Calculated properties

| Compound | Space group | Case | expt. | Functional | Remark | Result |
|---|---|---|---|---|---|---|
| CsAcSeTe | R3m | -2.4% uniaxial strain along [0001], other dimensions held | - | PBEsol+SOC | - | computed lowest direct bandgap 1.925 eV |
| orthorhombic YWN3 | Cmcm | - | - | PBEsol | - | mean atomic volume 13 Å3/atom |
| Sc2InGaS6 | Pm | - | - | rev-vdW-DF2 | doubtful | CBM effective mass 0.98 m_e |
| rhombohedral La4Zn3Ga | R-3m | - | - | r2SCAN | - | mean atomic volume 27 Å3/atom |
| trigonal CSn3 | P3m1 | - | - | GAM | - | mean density of states in a window of roughly ±0.4 eV centred on E_F 0.352 states/eV per atom |
| rhombohedral RbAg2RhF6 | R-3 | - | - | MS2 | - | computed energy gap 2.0 eV |
| tetragonal Mg3Zr2Ru | P4/mmm | - | - | r2SCAN | - | mean density of states in a window of roughly ±0.2 eV centred on E_F 0.888 states/eV per atom; direction-averaged Drude plasma frequency 3.974 eV; intraband plasma frequency ω_p (E ∥ ab) 4.577 eV; c-axis unscreened plasma energy 2.339 eV; direction-averaged resistivity scaling figure of merit (ρ_0λ) 12.32 10⁻¹⁶ Ω m²; product of resistivity and electron mean free path in the ab plane 9.382 10⁻¹⁶ Ω m² |
| AuCd-type MoPt | - | under biaxial strain of -2.4% in the (010) plane | - | MS-PBEl | - | mean density of states in a window of roughly ±0.2 eV centred on E_F 0.701 states/eV per atom; ⟨v_F⟩ 3.678 10⁵ m/s; strain energy E_s 37.15 meV per atom; mean in-plane stress σ_∥ (positive = tensile) -16.22 GPa |
| monoclinic Mg3HgS2SeTe | Cm | - | - | r²SCAN+D4+SOC | - | formation energy referenced to the Cm phases of Hg4S2SeTe and Mg4S2SeTe 34.75 meV per atom |
| wurtzite cadmium(II) oxide | - | - | CdO (rocksalt, Fm-3m): highest zone-centre phonon = 262 cm⁻¹ (infrared measurements) | SevenNet-0 (machine-learned potential) | without LO-TO splitting | highest optical phonon frequency at Γ 419 1/cm |
| cubic Ti6ZnAl | Pm-3 | - | - | PBEsol | - | mean density of states in a window of roughly ±0.2 eV centred on E_F 0.915 states/eV per atom; shear modulus (VRH average) 68.52 GPa; Young's modulus (Voigt–Reuss–Hill average) 172.8 GPa; elastic modulus C11 229.5 GPa; elastic modulus C12 65.79 GPa; elastic modulus C44 60.84 GPa |
| cubic AgBC4N4 (silver tetracyanoborate) | P-43m | -3% uniaxial deformation along [001], cell otherwise fixed | - | HSE06+BSE | - | binding energy of the lowest zero-momentum exciton 1.794 eV; energy of the lowest optically active exciton 4.274 eV; BSE refractive index at 589 nm 1.707 |
| rhombohedral PtCdF6 | R-3 | - | - | PBEsol | - | lowest Γ-point phonon frequency excluding acoustic modes (imaginary reported as negative) 112.8 1/cm; relative permittivity ε_r (electronic contribution, averaged over directions) 3.094; long-wavelength index of refraction (isotropic average) 1.759; birefringence Δn (n_e − n_o) 0.055 |
| trigonal RbHgScF6 | P312 | +1.2% uniaxial deformation along [11-20] | - | SOGGA11-X | - | computed lowest direct bandgap 7.715 eV |
| tetragonal SrLu2S2H4 | I4/mmm | - | - | SevenNet-0 (machine-learned potential) | - | lowest Γ-point phonon frequency excluding acoustic modes (imaginary reported as negative) 55.11 1/cm |
| monoclinic SrHfV2O8 | C2/m | - | - | PBEsol | - | incompressibility 56 GPa |
| tetragonal BaAl2PtAu | I4mm | - | - | PBEsol | - | incompressibility 72 GPa |
| NiCu2In4 | R-3m | - | - | r2SCAN | - | E_f 0.0 eV/atom |
| AlTaSe4 | P2/c | - | - | r2SCAN | without LO-TO splitting | highest optical phonon frequency at Γ 355 1/cm |
| tetragonal TaW2Mo2 | I4/mmm | - | - | LDA (VWN) | - | mean density of states in a window of roughly ±0.2 eV centred on E_F 0.390 states/eV per atom |
| monoclinic Ag2GeS3 | Cc | - | - | MGGAC | - | CBM effective mass 0.22 m_e |
| tetragonal Fe2CuAl3 | P4/mmm | -1.5% uniaxial deformation along [110] | - | LDA | - | mean density of states in a window of roughly ±0.2 eV centred on E_F 0.870 states/eV per atom; spin polarization P close to the Fermi level -15.11 %; largest local magnetic moment (spin contribution) 0.144 μ_B |
| rhombohedral Sc5N4 | R-3m | - | - | r²SCAN+D3(BJ) | - | mean density of states in a window of roughly ±0.2 eV centred on E_F 0.324 states/eV per atom |
| Al3PSb2 | P3m1 | on the lattice of Ga3PSb2 | - | PBEsol | - | lowest Γ-point phonon frequency excluding acoustic modes (imaginary reported as negative) 43.22 1/cm |
| MgCd6SeTe6 | R3m | - | - | HSE06 | - | CBM effective mass 0.11 m_e |
| tetragonal TaNbWMo | I4/mmm | under biaxial strain of -1% in the (001) plane | unstrained TaNbWMo (bcc, Im-3m): density = 13.75 g/cm³ (as-cast, near-equiatomic) | r2SCAN | - | length of lattice vector a 4.509 Å; c-axis length 13.01 Å; crystal density 13.90 g/cm3; ⟨d_NN⟩ 2.775 Å; smallest first-neighbour distance of tungsten 2.780 Å; longest center-to-vertex distance in the W coordination polyhedron 2.790 Å |
| tetragonal MgSn2S3 | I4/mmm | - | - | HSE06 | - | crystal density 4.235 g/cm3; ⟨d_NN⟩ 2.571 Å; length of lattice vector a 4.011 Å; c-axis length 17.45 Å; mean distance between the magnesium site and the 6 closest atoms 2.713 Å |
| rhombohedral Sn3Si4C3 | R3m | under biaxial strain of +3% in the (0001) plane | - | PET-OMat-S (machine-learned potential) | - | lowest Γ-point phonon frequency excluding acoustic modes (imaginary reported as negative) 59.38 1/cm |
| hexagonal MoTaSe4 | P-6m2 | - | - | BEEF-vdW | - | elastic modulus C33 13.44 GPa; elastic modulus C44 3.47 GPa; Poisson's ratio (Voigt–Reuss–Hill average) 0.236 |
| hexagonal Rb2AgAuTe2 | P-6m2 | - | - | N12 | - | mean atomic volume 34 Å3/atom |
| HfV3N4 | Pmm2 | - | - | PBEsol | - | Debye temperature derived from elastic moduli 725.1 K |
| tetragonal ScZrN2 | P4/mmm | -1% uniaxial deformation along [110] | - | PBEsol | - | computed energy gap 0.0 eV |